Calculated properties

* Ge11Si [P3m1]: PBE lattice parameter a 4.040 Å, lattice constant c 19.98 Å
* SiGe3 [P-4m2]: PET-OMat-S (machine-learned potential) bulk modulus K 64 GPa
* Ta2CAl (11-20) [R-3m, #166], film thickness 6.2 Å: PBEsol density of states within about 0.2 eV of the Fermi energy 0.524 states/eV per atom
* Ni3CoSi4 [Pm, #6], Al_Ni center (site 2 of 3), 16.7% Al-doped, at a (100) biaxial strain of +2% (ordered structure's axes): PBEsol lattice parameter a 5.149 Å, b-axis lattice constant 3.304 Å, lattice constant c 5.738 Å, average of the 10 shortest interatomic distances from the doping site 2.567 Å, change in average atomic volume 2.139 %
* CuTi [Pnma, #62]: PBE density of states within about 0.2 eV of the Fermi energy 1.278 states/eV per atom
* fcc platinum (001), film thickness 15.7 Å: PBEsol density of states within about 0.2 eV of the Fermi energy 1.827 states/eV per atom
* Al2AsP [P3m1], (11-20) surface, 7.8 Å film: rSCAN valence band maximum below the vacuum level 5.97 eV
* SnPdTh [F-43m, #216], Zr_Th center, 1 of 8 replaced: PBEsol theoretical maximum bandgap in the neighbourhood of the Fermi energy 0.284 eV, theoretical energy of the lowest unoccupied state relative to the highest occupied state 0.284 eV
* MoW2Si6 (001) [Fmmm, #69], film thickness 20.4 Å: WC electron work function 4.35 eV
* palladium diselenide (PdSe2) [Pa-3, #205], (010) face, film thickness 6.3 Å: r2SCAN EA 5.06 eV [measured: PdSe2 (Pbca): electron affinity = 4.35 eV (nanostructure, 10.5 nm thick nanosheet)]
* SiGe [Pmma], (001) surface, 5.6 Å film, hydrogen-capped: vdW-DF2 theoretical lowest direct band-gap energy E_dir 2.059 eV
* rutile GeO2 [P42/mnm], (100) surface, 11.1 Å film: RPBE (remark: doubtful: it includes the strain energy of another functional's geometry) surface energy σ 0.49 J m⁻²
* Ba3N [P63/mcm], Hf substituting for Ba, 1 in 18: vdW-DF-C09 (remark: doubtful: it includes the strain energy of another functional's geometry) substitutional energy -0.20 eV
* Mo3TiCN3 [P3m1, #156]: r2SCAN density of states within about 0.4 eV of the Fermi energy 0.359 states/eV per atom, spin polarization near the Fermi level -8.23 %, largest local magnetic moment (spin contribution) 0.394 Bohr magnetons
* rock-salt TiN [Fm-3m], (001) surface, 14.7 Å film: PBEsol average nearest-neighbour interatomic distance 2.065 Å, film thickness measured between the outermost atomic centers 12.72 Å, smallest interatomic separation 1.979 Å
* GaAlInAs3 [C222_1, #20]: PBE theoretical lowest direct band-gap energy E_dir 0.623 eV
* indium(III) phosphide (InP), thin (10-10)-oriented layer, ≈10-Å-thick layer: RPBE density of states within about 0.2 eV of the Fermi energy 0.488 states/eV per atom
* SnZn2Mg2SiO8 [Imm2, #44]: r2SCAN static εr 12.0
* Na2ClBr [R-3m], (11-20) surface, 8.0 Å film: PET-OMat-S+D3(BJ) (machine-learned potential) surface energy σ 0.44 J m⁻²
* C15 Ni2Y: PBE volume per atom 15.5 Å3/atom [measured: volume = 15.26 Å³/atom (diffraction)]
* Zr2Hf2C3N [R-3m, #166]: TPSS density of states within about 0.4 eV of the Fermi energy 0.148 states/eV per atom
* ordered Ge1.5Si1.5N4 [P-6, #174], O_N center (next to 3 Si), 1 of 16 replaced: PBE theoretical maximum bandgap in the neighbourhood of the Fermi energy 2.384 eV, theoretical energy of the lowest unoccupied state relative to the highest occupied state 0.000 eV
* monoclinic lithium sulphate (001), film thickness 7.9 Å: PBEsol surface energy σ 0.26 J m⁻²
* Pb4Tl3CsBr12 [Pm, #6]: AM05 (remark: doubtful) hole effective mass (harmonic mean over directions) 1.971 m_0
* RbCsGe2Br6 [Pm, #6], neutral V_Ge center (site 2 of 2), 30-atom simulation cell: PBEsol average outward relaxation of the first-neighbor shell around the defect -0.245 Å, max. displacement of host atoms 1.766 Å
* KNa2AsO4 [I-42m], Sn substituting for As, 1 in 4: SCAN (remark: doubtful: it includes the strain energy of another functional's geometry) substitutional energy 3.63 eV
* Al3Cu2 (0001) [P-3m1, #164], film thickness 10.0 Å: PW91 electron work function 4.25 eV
* W3GeSi5 [Fmm2], (010) surface, 20.7 Å film: PBE average nearest-neighbour interatomic distance 2.576 Å, film thickness measured between the outermost atomic centers 18.59 Å, smallest interatomic separation 2.514 Å
* B2 HfRu [Pm-3m]: LDA (remark: doubtful: it includes the strain energy of another functional's geometry) ΔEf -0.76 eV/atom [measured: formation enthalpy = -183.6 kJ/mol, or -0.9514 eV/atom (calorimetry)]
* VTiGeSi3 (100) [C2, #5], film thickness 8.2 Å: PBEsol density of states within about 0.2 eV of the Fermi energy 0.638 states/eV per atom
* L10 CuNi [P4/mmm, #123], Zn_Cu center, 1 of 16 replaced: PBEsol (remark: doubtful) density of states within about 0.4 eV of the Fermi energy 1.079 states/eV per atom
* Rh2MnO4 [Fd-3m, #227], neutral V_Rh center, 28-atom simulation cell: r2SCAN theoretical maximum bandgap in the neighbourhood of the Fermi energy 0.563 eV, theoretical energy of the lowest unoccupied state relative to the highest occupied state 0.000 eV